Formula & Symmetry & System & Functional & V/N [Å³ per atom] & lab value \\
\hline
La2 Pd1 Te1 & R$\bar{3}$m & - & DFT (r2SCAN) & 31 & - \\
C4 Ta2 Ti1 W1 & Cmmm & - & DFT (r2SCAN) & 11 & - \\
Cr2 Mn1 & Cmcm & - & DFT (r2SCAN) & 11 & - \\
MnP-type NiSi & Pnma & -1% uniaxial strain along [001] & AM05 & 12 & unstrained NiSi (Pnma): volume 12.15 Å³/atom (diffraction) \\
Ge4 Se4 Sn1 Te1 & R3m & +0.75% (0001) biaxial strain & SevenNet-l3i5 (machine-learned potential) & 26 & - \\
Ag1 Al2 V1 & P4/mmm & - & DFT (PBEsol) & 15 & - \\
Al3B3As4Sb2 & P3m1 & - & PET-OMat-S (machine-learned potential) & 20 & - \\
Al3 In4 P6 Sb1 & Cm & - & DFT (LDA) & 24 & - \\